## AlHfAu2 (space group No. 225)
r²SCAN results
atomic volume: 17.8 A^3/atom

## hafnium lead carbide (space group No. 194)
r²SCAN results
magnetization M: 0.00 μ_B/atom

## KSbSe2 (space group No. 166)
HSE06 results
calculated direct band gap: 1.67 eV

## wulfenite (lead(II) molybdate)
r²SCAN results
me*: 1.17 m₀

## potassium metagallate (space group No. 166)
r2SCAN, averaged at 300 K results
⟨mh*⟩: 2.05 m₀

## ordered Mg0.75Zn0.25 (space group No. 194)
r²SCAN results
intraband plasma energy at the r2SCAN level: 6.47 eV
line resistivity at 8 nm linewidth and 300 K (square cross-section, r2SCAN): 20.1 μΩ-cm
electrical resistivity due to phonon scattering at 77 K, calculated with Ziman's formula and the r2SCAN functional: 1.12 μΩ-cm
r2SCAN phonon-limited TCR at 300 K: 0.364 % per K
Drude momentum relaxation time at T = 300 K calculated with r²SCAN: 16.7 fs
electrical resistivity anisotropy ratio (max/min): 1.01

## lithium metagermanate (space group No. 36)
HSE06 results
atomic volume: 10.6 A^3/atom
measured: volume = 10.66 Å³/atom (diffraction)

## actinium dihydride (space group No. 225)
r²SCAN results
G: 33 GPa
elastic modulus: 83 GPa

## AgZr2H2 (space group No. 139)
r²SCAN results
magnetization M: 0.00 μ_B/atom

## PbCs2O3 (space group No. 63)
HSE06 results
magnetization M: 0.00 μ_B/atom

## PtCaSi (space group No. 198)
r2SCAN, from the Fermi surface results
⟨ωp⟩: 2.85 eV

## hafnium chloronitride (space group No. 59)
r2SCAN+D4 results
atomic volume: 19.6 A^3/atom

## rubidium fluosilicate (space group No. 225)
r²SCAN results
calculated electronic band gap: 8.28 eV

## bismuth scandium oxide (space group No. 161)
r²SCAN results
max. principal κL (300 K, BTE, r2SCAN): 3.54 W/mK
Λ50 at 300 K (phonon BTE, r2SCAN): 38.3 nm
isotopically pure average lattice thermal conductivity at 300 K (r2SCAN, BTE): 3.41 W/mK

## InTe (space group Fm-3m)
PBEsol, Reuss's bound at 300 K results
PBEsol-calculated K_Reuss at 300 K: 44 GPa
measured: bulk modulus = 69.7 GPa (6-coordinate)

## ScSr2SbO6 (space group No. 225)
HSE06 results
calculated electronic band gap: 5.82 eV

## caesium hexafluorogermanate (space group No. 225)
r²SCAN results
ρ_calc: 4.15 g/cc
energy relative to competing phases: -65 meV atom⁻¹
cohesive energy per atom: 4.19 eV atom⁻¹
measured: density = 4.1 g/cm³ (298 K)

## AlAgCs2F6 (space group No. 225)
r²SCAN results
ρ_calc: 5.20 g/cc
energy relative to competing phases: -22 meV atom⁻¹
cohesive energy per atom: 4.37 eV atom⁻¹

## Al3PtBa (space group No. 107)
r²SCAN results
atomic volume: 22.2 A^3/atom

## γ-TiAl (space group P4/mmm)
PBEsol, Reuss's bound at 300 K results
PBEsol-calculated K_Reuss at 300 K: 116 GPa
measured: TiAl (γ, P4/mmm): bulk modulus = 110 GPa (298 K)

## beryllium telluride (space group No. 216)
r²SCAN results
ρ_calc: 5.01 g/cc
energy relative to competing phases: -465 meV atom⁻¹
cohesive energy per atom: 3.50 eV atom⁻¹
measured: density = 5.09 g/cm³ (zincblende, calculated density), cohesive energy = 661 kJ/mol (heats of formation)

## Bi2Fe (space group No. 140)
r²SCAN results
calculated electronic band gap: 0.00 eV

## KSbS2 (space group No. 166)
r2SCAN+rVV10, averaged at 300 K results
⟨mh*⟩: 1.32 m₀

## LuAgCs2Cl6 (space group No. 225)
r2SCAN+rVV10 results
E_form: -2.22 eV atom⁻¹